{"formula": "rhombohedral InB4Sb5", "sg": "R3m, rhombohedral", "xc": "PET-OMAD-S (machine-learned potential)", "softest optical mode frequency at q = 0 (negative if unstable) [cm⁻¹]": 30.15}
{"formula": "hexagonal Zr2CSe", "sg": "P63/mmc, hexagonal", "case": "on the lattice of Zr2CS", "xc": "GGA-PBEsol", "density of states N(E) averaged over approximately EF ± 0.2 eV [states/eV per atom]": 0.176}
{"formula": "SiSn", "sg": "Cm", "case": "+2% biaxial strain in the (010) plane", "xc": "PET-OMAD-S (machine-learned potential)", "energy relative to the unstrained structure [meV atom⁻¹]": 6.656, "average of the two in-plane principal stresses (tension taken as positive) [GPa]": 1.997}
{"formula": "tetragonal RuCoSi4", "sg": "P4/mmm, tetragonal", "xc": "GGA-PBEsol", "E_form [eV/atom]": -0.4}
{"formula": "orthorhombic YScInN3", "sg": "Pmmm, orthorhombic", "xc": "PET-MAD-S 1.6+D3(BJ) (machine-learned potential)", "softest optical mode frequency at q = 0 (negative if unstable) [cm⁻¹]": 83.27}
{"formula": "monoclinic ordered Ge0.25Si0.75", "sg": "Cm, monoclinic", "xc": "GGA-PBE", "electron effective mass m* [m_0]": 0.25}
{"formula": "TaNbW4", "sg": "F-43m", "xc": "GGA-PBEsol", "E_form [eV/atom]": 0.1}
{"formula": "tetragonal Tl4PbTe3", "sg": "I4/mcm, tetragonal", "xc": "PBE0", "calculated lowest direct bandgap [eV]": 1.071, "experimental value": "band gap = 0.19 eV (tetragonal, single crystal, ellipsometry / UV-vis diffuse reflectance)"}
{"formula": "tetragonal BaLaV2O6", "sg": "P4/mmm, tetragonal", "xc": "r²SCAN", "highest spin moment of any atom [Bohr magnetons]": 1.370}
{"formula": "NaSnN", "sg": "P63mc", "case": "-3% uniaxial strain along [0001], other dimensions held", "xc": "revPBE", "energy relative to the unstrained structure [meV atom⁻¹]": 4.818, "uniaxial stress (+ tensile, − compressive) [GPa]": -2.629}
{"formula": "hexagonal VWC2", "sg": "P-6m2, hexagonal", "case": "+4.5% shear strain between [1-100] and [0001]", "xc": "GGA-PBEsol", "average nearest-neighbor distance [Å]": 2.036, "shortest V–X distance (X in the first shell) [Å]": 2.036, "largest V–ligand distance in the first coordination shell [Å]": 2.081}
{"formula": "RbLiFeO2", "sg": "C2/m", "xc": "r²SCAN", "highest spin moment of any atom [Bohr magnetons]": 3.520}
{"formula": "beta-GeTe", "xc": "r²SCAN", "ρ [g/cc]": 6.232, "average nearest-neighbor distance [Å]": 2.988, "cell length a [Å]": 5.976, "⟨d⟩ from the Te site to its 6 NNs [Å]": 2.988, "experimental value": "density = 6.16 g/cm³ (cubic, 298 K), a = 6.01 Å (β, rock-salt, high-temperature phase, stable above 630-700 K)"}
{"formula": "trigonal ZrW2S6", "sg": "P-3m1, trigonal", "xc": "PBE+rVV10L", "density of states N(E) averaged over approximately EF ± 0.2 eV [states/eV per atom]": 0.329}
{"formula": "tetragonal Sr3Rh2S7", "sg": "I4/mmm, tetragonal", "xc": "PET-OMat-S (machine-learned potential)", "softest optical mode frequency at q = 0 (negative if unstable) [cm⁻¹]": -127.9}
{"formula": "ZrTaSnSe6", "sg": "P3m1", "case": "at 4 GPa", "xc": "LDA", "density of states N(E) averaged over approximately EF ± 0.2 eV [states/eV per atom]": 0.316}
{"formula": "Ba3B2As4", "sg": "P212121", "case": "+1% biaxial strain in the (010) plane", "xc": "GGA-PBEsol", "cell length a [Å]": 4.814, "length of lattice vector b [Å]": 13.39, "unit-cell edge length c [Å]": 17.06, "ρ [g/cc]": 4.429, "average nearest-neighbor distance [Å]": 2.303, "shortest As–X distance (X in the first shell) [Å]": 1.861}
{"formula": "trigonal Mg2Pb", "sg": "P-3m1, trigonal", "xc": "PET-MAD-S 1.6 (machine-learned potential)", "elastic stiffness constant C44 [GPa]": 13.02, "Poisson's ratio νH in the Hill approximation": 0.323, "polycrystalline P-wave velocity [km s⁻¹]": 3.232, "transverse sound velocity vt of the polycrystalline aggregate [km s⁻¹]": 1.652, "Debye temperature from elastic wave velocities [K]": 188.3, "experimental value": "Mg2Pb (Fm-3m): Poisson's ratio = 0.21, Debye temperature = 275 K (from elastic constants, from measured elastic constants)"}
{"formula": "tetragonal ordered Sn0.2Ge0.8Se", "sg": "I4/mmm, tetragonal", "xc": "GGA-PBE", "cell length a [Å]": 4.068, "unit-cell edge length c [Å]": 28.93, "ρ [g/cc]": 5.577, "average nearest-neighbor distance [Å]": 2.743}
{"formula": "monoclinic ordered InGa0.5Al0.5O3", "sg": "Cm, monoclinic", "case": "+3% biaxial strain in the (001) plane", "xc": "SevenNet-0 (machine-learned potential)", "volume [Å3/atom]": 13}
{"formula": "cubic Na2Zn3Te4", "sg": "P-43m, cubic", "case": "+1% biaxial strain in the (111) plane", "xc": "LDA", "volume [Å3/atom]": 28}
{"formula": "orthorhombic GeC2O6", "sg": "C222, orthorhombic", "xc": "SevenNet-0 (machine-learned potential)", "volume [Å3/atom]": 11}
{"formula": "C14 HfAl2", "xc": "GGA-PBEsol", "remark": "doubtful: the average over energy may be far from the value at the Fermi level itself, and can even change the other way", "density of states N(E) averaged over approximately EF ± 0.4 eV [states/eV per atom]": 0.357}
{"formula": "orthorhombic CsSnClI2", "sg": "Pmmm, orthorhombic", "case": "-0.5% biaxial strain in the (001) plane", "xc": "SevenNet-0 (machine-learned potential)", "volume [Å3/atom]": 44}
{"formula": "LaTaO4", "sg": "P2/c", "xc": "PET-OMat-S (machine-learned potential)", "softest optical mode frequency at q = 0 (negative if unstable) [cm⁻¹]": 96.78}
{"formula": "cubic NaLaHfZrO6", "sg": "F-43m, cubic", "xc": "SevenNet-0 (machine-learned potential)", "volume [Å3/atom]": 14}
{"formula": "hexagonal CdS", "sg": "P63/mmc, hexagonal", "case": "-1% uniaxial strain along [11-20]", "xc": "HSE06@PBE", "calculated bandgap energy [eV]": 1.6, "experimental value": "unstrained CdS (phase not stated): band gap = 2.42 eV (direct, bulk)"}
{"formula": "MgZnSi2O6", "sg": "R3", "xc": "PET-OMAD-S (machine-learned potential)", "bulk modulus B0 [GPa]": 197}
{"formula": "Ga2PAs", "sg": "P3m1", "xc": "GGA-PBE", "electron effective mass m* [m_0]": 0.08}
{"formula": "tetragonal LuNbN2F2", "sg": "P-4m2, tetragonal", "xc": "PET-MAD-S 1.6 (machine-learned potential)", "elastic stiffness constant C11 [GPa]": 277.0, "elastic stiffness constant C12 [GPa]": 180.3, "elastic stiffness constant C13 [GPa]": 59.49, "elastic stiffness constant C33 [GPa]": 218.0, "elastic stiffness constant C44 [GPa]": -129.0}
{"formula": "orthorhombic MnVO4", "sg": "Pmn21, orthorhombic", "xc": "PET-OMat-S (machine-learned potential)", "volume [Å3/atom]": 11}
{"formula": "trigonal AlB3N2P2", "sg": "P3m1, trigonal", "case": "+2.4% biaxial strain in the (0001) plane", "xc": "GFN1-xTB (tight binding)", "calculated bandgap energy [eV]": 0.0}